Computed values

Ir1 Pb1 (#194)
functional: r²SCAN+SOC
atomic volume: 21.0 A^3/atom
experiment: volume = 19.21 Å³/atom (diffraction)

zinc-blende SiGe (F-43m)
functional: GFN1-xTB (tight binding)
atomic volume: 23.1 A^3/atom

As1 In3 P2 (#21)
functional: PET-OMAD-S (machine-learned potential)
atomic volume: 26.3 A^3/atom

SrAl2C2 (P-3m1)
functional: r²SCAN+D3(BJ)
atomic volume: 14.0 A^3/atom

Bi1 Li2 Rb4 Sb1 (#38), under uniaxial strain of -1.5% in the [001] direction
functional: rev-vdW-DF2
atomic volume: 40.9 A^3/atom

wurtzite MgSe
functional: DFT-LDA
atomic volume: 25.3 A^3/atom

Cr1 Cu5 (#123)
functional: MACE-MPA-0 (machine-learned potential)
remark: not the ground state
atomic volume: 12.0 A^3/atom

RbTaSI4 (C2)
functional: rVV10
atomic volume: 37.1 A^3/atom

Bi1 La1 O6 Zr1 (#149)
functional: r²SCAN+D3(BJ)-ATM
atomic volume: 15.1 A^3/atom

La1 Ni3 Si1 (#99)
functional: vdW-DF3-opt1
atomic volume: 15.5 A^3/atom

As1 Cd1 In1 S1 (#160), under uniaxial strain of +0.75% in the [0001] direction
functional: hybrid DFT (HSE06)
atomic volume: 27.2 A^3/atom

B2 N1 P1 (#115), biaxial ε∥ = -1.5%, (110) plane
functional: GFN1-xTB (tight binding)
atomic volume: 8.6 A^3/atom